When NaNO2 in Imm2 (+1.5% shear strain between [010] and [100]) is calculated with PBEsol, the calculated lowest direct band-gap energy E<sub>dir</sub> is 2.574 eV. In experiments on unstrained NaNO2 (Imm2), the optical gap is 3.14 eV (293 K).

We ran PBEsol on Li in Im-3m (-2.25% biaxial strain in the (111) plane) and found that its electronic DOS in a window of about ±0.2 eV centered on the Fermi energy is 0.481 states/eV per atom, its mean Fermi velocity ⟨v<sub>F</sub>⟩ is 8.289 10⁵ m/s, its free-carrier plasma energy averaged over all directions is 6.788 eV, its in-plane Drude plasma frequency is 6.832 eV, its Drude plasma energy ħω_p along the c axis is 6.701 eV and its ⟨ρλ⟩ (orientational average) is 9.199 10⁻¹⁶ Ω m². Experiment gives unstrained Li (Im-3m) a plasma energy of 6.4 eV (Drude fit to optical data) and a plasma energy of 6.4 eV (by fitting optical data).

When w-boron nitride (7.5 GPa) is calculated with GFN1-xTB (tight binding), the volume per atom is 5.8 Å³ per atom. In experiments on BN (F-43m) at ambient pressure, the volume is 5.91 Å³/atom (diffraction).

We ran PBE+D3(BJ) on wurtzite aluminum nitride (biaxially strained by -0.5% in the (10-10) plane) and found that its harmonic mean of the directional hole effective masses is 0.668 m_e, its ΔE vs. the undeformed cell is 0.634 meV/atom and its mean in-plane stress (negative in compression) is -2.010 GPa.

When trigonal CaAl<sub>2</sub>Ge<sub>2</sub> in P-3m1 is calculated with PBEsol (remark: doubtful), the Drude plasma energy ħω_p along the c axis is 1.550 eV.

When hexagonal titanium (Ti) in P6/mmm (biaxially strained by -1% in the (0001) plane) is calculated with PET-OMat-S (machine-learned potential), the lowest Γ-point phonon frequency excluding acoustic modes (imaginary reported as negative) is 84.12 1/cm.

When tetragonal AlIn<sub>2</sub>P<sub>2</sub>As in I-4m2 is calculated with PBE, the enthalpy of formation is -0.35 eV atom⁻¹.

When YGaN2 in P-4m2 (at 7.5 GPa) is calculated with rSCAN, the calculated band-gap energy is 0.89 eV.

When MoRu3 in P-6m2 is calculated with PBEsol, the basal-plane ρλ is 5.164 10⁻¹⁶ Ω m² and the c-axis resistivity–mean free path product is 6.460 10⁻¹⁶ Ω m².

When cubic ordered K<sub>0.75</sub>Na<sub>0.25</sub>F in Pm-3m is calculated with PET-MAD-S 1.6 (machine-learned potential) (remark: doubtful: the cell and its end members may not have kept one structure), the alloy formation enthalpy from the Fm-3m parent compounds NaF and KF is 59.38 meV/atom.

When cubic diamond (carbon) (biaxially strained by -1.6% in the (001) plane) is calculated with WC, the harmonic mean of the directional hole effective masses is 0.338 m_e, the ΔE vs. the undeformed cell is 10.60 meV/atom and the mean in-plane stress (negative in compression) is -19.05 GPa. Experimentally, C (diamond, Fd-3m) has a hole mass of 1.1 m_e (single crystal, effective mass from Hall data, natural p-type, Hall measurements).

We ran r2SCAN+SOC on Ti2PtAl in P3m1 (on the lattice of Ti2CuAl) and found that its electronic DOS in a window of about ±0.2 eV centered on the Fermi energy is 0.667 states/eV per atom.